Simulation summary

Q: What does r2SCAN give for MnC18N5H16O4 [P-1] (+4.5% axial strain along [001] at fixed cross-section)?
A: The net magnetization is 0.09 μB/atom.

Q: What does LDA give for CrNbO$_{3}$ [R-3]?
A: The net magnetization is 0.49 μB/atom.

Q: What does v2-sregTM give for L12-ordered Fe$_{3}$Pt (ε = +4.5% along [110], all other strain components zero)?
A: The net magnetization is 2.24 μB/atom.
Experimentally, unstrained Fe0.75Pt0.25 (Pm-3m) has a saturation moment per atom of 2.15 μB.

Task: estimate the SOGGA result for ErRbS$_{2}$ [R-3m] (4 GPa).
Answer: net magnetization 0.75 μB/atom

Q: What does LDA give for LaOsSbO6 [P312]?
A: The net magnetization is 0.22 μB/atom.

Q: What does r2SCAN give for Co$_{3}$FePt [P2$_{1}$/m] (4 GPa)?
A: The net magnetization is 1.77 μB/atom.

Task: estimate the HSEsol result for Co$_{2}$Ga$_{2}$Se$_{5}$ [P-3m1].
Answer: net magnetization 0.22 μB/atom

Task: estimate the PBEsol result for MnS (manganese(II) sulfide) [Fm-3m] (remark: not the ground state).
Answer: net magnetization 2.10 μB/atom

Q: What does LDA give for CrPt$_{6}$V [P4/mmm] ((001) biaxial strain, ε = -1.5%)?
A: The net magnetization is 0.48 μB/atom.

Task: estimate the optB86b-vdW+U result for AgGdOS [P4/nmm] (using the GdAgOSe cell parameters).
Answer: net magnetization 1.75 μB/atom

Q: What does LDA give for F$_{6}$KRh [R-3] ((10-10) biaxial strain, ε = +2%)?
A: The net magnetization is 0.25 μB/atom.

Q: What does LDA give for WTi2O6 [C2]?
A: The net magnetization is 0.00 μB/atom.

Task: estimate the HSE06 result for hexagonal CsNiF3 [P63/mmc] (spins alternating (0001) planes).
Answer: net magnetization 0.00 μB/atom
Experiment gives CsNiF3 (phase not stated) a saturation moment per atom of 0.12 μB (4.2 K, not the form ordering near 2.7 K).

Task: estimate the r2SCAN result for CoPtNiGa [P4/nmm].
Answer: net magnetization 0.56 μB/atom

Task: estimate the r2SCAN result for CoF$_{6}$LiTl$_{2}$ [C2/c].
Answer: net magnetization 0.00 μB/atom

Q: What does LDA give for MnSe$_{2}$ (manganese diselenide) [P-3m1]?
A: The net magnetization is 0.77 μB/atom.
Experimentally, MnSe2 (P-3m1) has a saturation moment per atom of 1.3 μB (monolayer, film, approximate, MBE-grown on GaSe-seeded GaAs).

Q: What does r2SCAN give for AlInMn$_{2}$ [P4/mmm] (remark: doubtful: the cells may differ in a second way, such as a distortion that only some of them made, so their differences needn't come from the stated change)?
A: The net magnetization is 1.71 μB/atom.

Q: What does PBEsol+SOC give for V2AlB2 [Cmmm] (on the lattice of Mn2AlB2)?
A: The net magnetization is 0.09 μB/atom.

Task: estimate the HSE06 result for MnPtNi4 [Cmmm].
Answer: net magnetization 1.34 μB/atom

Q: What does HSE06 give for Sc4TiTe3 [Pm-3m] (remark: doubtful)?
A: The net magnetization is 0.38 μB/atom.

Q: What does PBE+U give for Eu$_{2}$ReTc$_{3}$ [P6$_{3}$/mmc]?
A: The net magnetization is 2.31 μB/atom.

Task: estimate the HSE06 result for Ni$_{2}$Se$_{6}$V [C2/m] (using the VNi$_{2}$Te$_{6}$ cell parameters) (remark: doubtful: the cells may be in different spin or electronic states, so their differences needn't come from the stated change).
Answer: net magnetization 0.11 μB/atom

Q: What does HSE06 give for Co6PtGe4 [P3m1] (-3% biaxial strain in the (0001) plane) (remark: doubtful: the cell isn't fully relaxed)?
A: The net magnetization is 0.73 μB/atom.

Q: What does PBEsol+SOC give for CoCu$_{7}$ [Fm-3m] (remark: not the ground state)?
A: The net magnetization is 0.11 μB/atom.